DFT results

* trigonal silicon carbide (P3m1), -1.5% biaxial strain in the (11-20) plane: HSE06 calculated energy gap 2.5 eV; vs experiment: unstrained SiC (hexagonal, c = 1.5117 nm, P63mc): band gap 2.86 eV (300 K)
* β-Ti₃Au (Pm3̄n): r²SCAN average volume per atom 16 Å³/atom; vs experiment: volume 16.54 Å³/atom (diffraction)
* tetragonal Br4 Li1 Ni1 (I4̄): PBEsol (remark: not the ground state; without LO-TO splitting) maximum zone-center phonon frequency (no LO-TO splitting) 308 cm-1
* monoclinic Br3 Ca1 P1 Zn2 (Pm): PET-OMAD-S+D3(BJ) (machine-learned potential) (remark: without LO-TO splitting) maximum zone-center phonon frequency (no LO-TO splitting) 375 cm-1
* trigonal Ga1 In2 Te3 (P3̄m1), -2% biaxial strain in the (0001) plane: PBEsol average in-plane normal stress (+ tensile, − compressive) -1.314 GPa
* trigonal Ba3 Nb2 O9 Sr1 (P3̄m1), +1.2% biaxial strain in the (0001) plane: r²SCAN energy relative to the unstrained structure 2.577 meV atom⁻¹, average in-plane normal stress (+ tensile, − compressive) 2.206 GPa
* trigonal Al3 Cu1 Ni1 Pt1 (P3m1), -2.4% uniaxial strain along [1-100]: PBEsol average volume per atom 13 Å³/atom
* monoclinic In2 S2 Te1 (Cc): r²SCAN heat of formation -0.6 eV atom⁻¹
* rhombohedral Mg1 N2 Ta1 (R3̄m): PET-MAD-S 1.6 (machine-learned potential) heat of formation -1.3 eV atom⁻¹
* monoclinic Bi3 Br4 Sb1 Te4 (Cm): r2SCAN+D3(BJ) heat of formation -0.6 eV atom⁻¹
* hexagonal Cl3 Na1 V1 (P6₃/mmc): r²SCAN (remark: not the ground state) wavenumber of the lowest-lying optical phonon at the Brillouin zone centre (negative if imaginary) -90.56 cm-1
* orthorhombic B1 C1 Fe2 (Amm2): PBEsol (remark: without LO-TO splitting) maximum zone-center phonon frequency (no LO-TO splitting) 767 cm-1